{"formula": "Al8As7Sb", "sg": "P-4m2", "xc": "PBEsol", "remark": "without LO-TO splitting", "highest-frequency Γ mode without LO–TO splitting [cm⁻¹]": 383}
{"formula": "BaSrCdBr6", "sg": "#44", "xc": "vdW-DF2", "average electron effective mass [mₑ]": 0.45}
{"formula": "Cu2GaBS4", "sg": "#82", "xc": "PBEsol", "cell volume per atom [Å³/atom]": 16}
{"formula": "Mg2BiS", "sg": "#166", "xc": "r2SCAN", "calculated VBM–CBM gap [eV]": 0.0}
{"formula": "Sc2OS", "sg": "R-3m", "xc": "PBEsol", "remark": "without LO-TO splitting", "highest-frequency Γ mode without LO–TO splitting [cm⁻¹]": 403}
{"formula": "HfSeH2", "sg": "#31", "case": "-2% uniaxial strain along [100]", "xc": "r2SCAN", "remark": "without LO-TO splitting", "highest-frequency Γ mode without LO–TO splitting [cm⁻¹]": 1495}
{"formula": "WAsO4", "sg": "#38", "xc": "PET-OMAD-S (machine-learned potential)", "cell volume per atom [Å³/atom]": 16}
{"formula": "SrPbO3", "sg": "#148", "xc": "HISS+SOC", "calculated minimum direct band gap [eV]": 3.951, "directionally averaged hole effective mass (harmonic mean) [mₑ]": 2.997, "experimental value": "SrPbO3 (Pnma): band gap 1.76 eV (optical)"}